DFT results

Compound & Symmetry & Method & Bulk modulus [GPa] & experimental value \\
\hline
Hf$_5$N$_4$ & P$\bar{3}$m1, #164 & DFT-r2SCAN & 245 & - \\
Zr$_4$CoNi & I422, #97 & DFT-PBEsol & 131 & - \\
BiZrTe$_3$ & R3m, #160 & r2SCAN+D3 & 36 & - \\
RuPtAl$_2$ & P2$_1$, #4 & DFT-r2SCAN & 200 & - \\
BaNi$_2$Ge & P6$_3$/mmc, #194 & DFT-r2SCAN & 75 & - \\
YB$_2$C$_2$ & Pbam, #55 & DFT-PBEsol & 189 & YB2C2 (P4/mbm): bulk modulus 116 GPa (polycrystal) \\
PbHgTi$_2$O$_6$ & P4$_2$/nmc, #137 & r2SCAN+rVV10 & 204 & - \\
CdZnSb$_2$ & Pca2$_1$, #29 & DFT-r2SCAN & 48 & - \\